{"compound": "1T-titanium disulfide", "space_group": "P-3m1, No. 164", "method": "rVV10", "a-axis length [Å]": 3.442, "unit-cell parameter c [Å]": 5.711, "observed": "a = 3.405, c = 5.687 Å (CdI2 type)"}
{"compound": "perovskite NaOsO3", "method": "MS2", "a-axis length [Å]": 5.367, "unit-cell parameter b [Å]": 7.548, "unit-cell parameter c [Å]": 5.310, "observed": "a = 5.384, b = 7.58, c = 5.328 Å (synchrotron powder XRD, on the paper's own axes)"}
{"compound": "β-PbO2", "space_group": "P42/mnm", "method": "vdW-DF2", "a-axis length [Å]": 5.176, "unit-cell parameter c [Å]": 3.552, "observed": "a = 4.945 Å (β, rutile type)"}
{"compound": "rhombohedral perovskite LAO", "method": "optB86b-vdW", "a-axis length [Å]": 5.378, "unit-cell parameter c [Å]": 13.117, "observed": "a = 3.791 Å (perovskite, 298 K, pseudo-cubic)"}
{"compound": "orthorhombic copper germanate", "method": "revPBE", "remark": "it relaxed far from the starting structure", "a-axis length [Å]": 10.157, "unit-cell parameter b [Å]": 3.000, "unit-cell parameter c [Å]": 6.431, "observed": "a = 8.5, b = 2.93, c = 4.8 Å (diffraction, on the paper's own axes)"}
{"compound": "sodium metasilicate", "space_group": "Cmc21, No. 36", "method": "DFT-PBEsol", "a-axis length [Å]": 10.532, "unit-cell parameter b [Å]": 6.093, "unit-cell parameter c [Å]": 4.817, "observed": "a = 10.43, b = 6.02, c = 4.81 Å (diffraction, on the paper's own axes)"}
{"compound": "CsInCl3", "space_group": "I4/m", "method": "DFT-PBE", "remark": "it relaxed far from the starting structure", "a-axis length [Å]": 17.492, "unit-cell parameter c [Å]": 11.272}
{"compound": "half-Heusler yttrium platinum antimonide", "method": "LAK", "a-axis length [Å]": 6.666, "observed": "a = 6.532 Å (powder)"}
{"compound": "C15 YFe2", "space_group": "Fd-3m, No. 227", "method": "DFT (LDA)", "a-axis length [Å]": 7.017, "observed": "a = 7.36 Å"}
{"compound": "manganese(II) sulfate", "space_group": "Cmcm, No. 63", "method": "SCAN", "a-axis length [Å]": 5.265, "unit-cell parameter b [Å]": 8.027, "unit-cell parameter c [Å]": 6.778, "observed": "a = 5.267, b = 8.046, c = 6.848 Å (diffraction, on the paper's own axes)"}
{"compound": "TlSe-type thallium indium diselenide", "method": "revPBE+D3", "a-axis length [Å]": 7.986, "unit-cell parameter c [Å]": 6.853, "observed": "a = 8.075, c = 6.847 Å (diffraction)"}
{"compound": "wurtzite magnesium telluride", "method": "DFT-HSE06", "a-axis length [Å]": 4.576, "unit-cell parameter c [Å]": 7.436, "observed": "a = 4.53, c = 7.34 Å (wurtzite)"}
{"compound": "cobalt antimonate", "space_group": "P42/mnm, No. 136", "method": "PBE0", "a-axis length [Å]": 4.665, "unit-cell parameter c [Å]": 9.283, "observed": "a = 4.65, c = 9.276 Å (trirutile)"}
{"compound": "zinc-blende GaP", "space_group": "F-43m", "method": "DFT-r2SCAN", "a-axis length [Å]": 5.451, "observed": "a = 5.45 Å (zincblende, table headed low temperature)"}
{"compound": "cerussite (lead carbonate)", "method": "AM05", "a-axis length [Å]": 6.196, "unit-cell parameter b [Å]": 5.178, "unit-cell parameter c [Å]": 8.491, "observed": "a = 5.19 Å (oP20, on the paper's own axes)"}
{"compound": "TiCoSn", "space_group": "F-43m, No. 216", "method": "HSEsol", "a-axis length [Å]": 5.908, "observed": "a = 5.997 Å (C1_b half-Heusler, 298 K)"}
{"compound": "HoAu3", "space_group": "Pmmn, No. 59", "method": "rVV10", "a-axis length [Å]": 5.080, "unit-cell parameter b [Å]": 6.255, "unit-cell parameter c [Å]": 5.177, "observed": "a = 4.966, b = 6.06, c = 5.086 Å (diffraction, on the paper's own axes)"}
{"compound": "Ag8SnSe6", "space_group": "Pmn21", "method": "DFT-r2SCAN", "remark": "it relaxed far from the starting structure", "a-axis length [Å]": 8.057, "unit-cell parameter b [Å]": 7.843, "unit-cell parameter c [Å]": 11.028, "observed": "a = 11.07 Å (β', 298 K, on the paper's own axes)"}
{"compound": "Co3Sn2S2", "space_group": "R-3m", "method": "PBE+D3", "a-axis length [Å]": 5.315, "unit-cell parameter c [Å]": 12.995, "observed": "a = 5.369 Å (rhombohedral, 300 K)"}
{"compound": "B1 rubidium fluoride", "method": "DFT-r2SCAN", "a-axis length [Å]": 5.636, "observed": "a = 5.63 Å (NaCl structure, x-ray diffraction)"}
{"compound": "In2Te3", "space_group": "Imm2", "method": "rVV10", "a-axis length [Å]": 4.458, "unit-cell parameter b [Å]": 13.350, "unit-cell parameter c [Å]": 6.286}
{"compound": "CsYZnSe3", "space_group": "Cmcm, No. 63", "method": "rev-vdW-DF2", "a-axis length [Å]": 4.139, "unit-cell parameter b [Å]": 15.788, "unit-cell parameter c [Å]": 10.897, "observed": "a = 4.141, b = 15.815, c = 10.928 Å (153 K, diffraction, on the paper's own axes)"}
{"compound": "cadmium oxide", "space_group": "Fm-3m, No. 225", "method": "PBE0", "a-axis length [Å]": 4.704, "observed": "a = 4.695 Å (cubic)"}
{"compound": "calcite-type vanadium borate", "space_group": "R-3c, No. 167", "method": "PBE0", "a-axis length [Å]": 4.610, "unit-cell parameter c [Å]": 14.567, "observed": "a = 4.573, c = 14.32 Å (diffraction)"}